{"compound": "full-Heusler MnCo₂Al", "method": "GGA-PBEsol", "energy of formation [eV/atom]": -0.4, "measured": "MnCo2Al (alloy, Pm-3m): formation enthalpy = -110.4 kJ/mol (298 K, high-temperature direct synthesis calorimetry)"}
{"compound": "orthorhombic PtAuAl", "space_group": "Cmme", "system": "SL with (m, n) = (2, 2)", "method": "r²SCAN", "energy of formation [eV/atom]": -0.6}
{"compound": "tetragonal RuSi₂", "space_group": "P4/mmm", "method": "DFT-LDA", "energy of formation [eV/atom]": -0.5, "measured": "RuSi2 (phase not stated): formation enthalpy = -16 kcal/mol (298 K)"}
{"compound": "orthorhombic HfZrAl", "space_group": "Amm2", "system": "SL with (m, n) = (1, 1)", "method": "PET-MAD-S 1.6 (machine-learned potential)", "energy of formation [eV/atom]": -0.3}
{"compound": "orthorhombic ordered Mo₀.₅W₀.₅Pt₂", "space_group": "Pmmn", "system": "SL with (m, n) = (2, 2)", "method": "OFR2", "remark": "doubtful: it includes the strain energy of another functional's geometry", "energy of formation [eV/atom]": -0.4}
{"compound": "triclinic ordered Ba₂SbAs₀.₅P₀.₅Sn", "space_group": "P-1", "system": "SL with (m, n) = (2, 2)", "method": "r²SCAN", "energy of formation [eV/atom]": -1.0}
{"compound": "Pd4Ag2ZnHg", "space_group": "Pmmm", "system": "3 + 3 superlattice", "method": "MACE-MPA-0 (machine-learned potential)", "energy of formation [eV/atom]": -0.2}
{"compound": "LaCoGa2Bi", "space_group": "P4/mmm", "method": "vdW-DF", "energy of formation [eV/atom]": -0.4}
{"compound": "monoclinic InGa₃PNAs₂", "space_group": "Pm", "system": "SL with (m, n) = (2, 2)", "method": "rMS-RPBEl", "remark": "doubtful: it includes the strain energy of another functional's geometry", "energy of formation [eV/atom]": -0.1}
{"compound": "orthorhombic Sr₄Hg₃Ga", "space_group": "Pmm2", "method": "PET-OMat-S (machine-learned potential)", "energy of formation [eV/atom]": -0.5}
{"compound": "trigonal ordered AlAs₀.₅P₀.₅", "space_group": "P-3m1", "system": "SL with (m, n) = (2, 2)", "method": "r²SCAN", "energy of formation [eV/atom]": -0.4}
{"compound": "Sr4Pt2AuZn", "space_group": "P-6m2", "method": "PET-OMat-S (machine-learned potential)", "energy of formation [eV/atom]": -0.6}
{"compound": "monoclinic ordered Ba₀.₅Sr₀.₅NiSn", "space_group": "Cm", "system": "SL with (m, n) = (1, 1)", "method": "SevenNet-0 (machine-learned potential)", "energy of formation [eV/atom]": -0.5}
{"compound": "hexagonal La₂AuZnSiGe", "space_group": "P-6m2", "system": "SL with (m, n) = (1, 1)", "method": "GGA-PBEsol", "energy of formation [eV/atom]": -0.8}
{"compound": "orthorhombic WPt₂Co", "space_group": "Cmcm", "method": "SevenNet-l3i5 (machine-learned potential)", "energy of formation [eV/atom]": -0.2}
{"compound": "rhombohedral Ca₄CdSnPb", "space_group": "R3m", "system": "SL with (m, n) = (1, 1)", "method": "MACE-MPA-0 (machine-learned potential)", "energy of formation [eV/atom]": -0.5}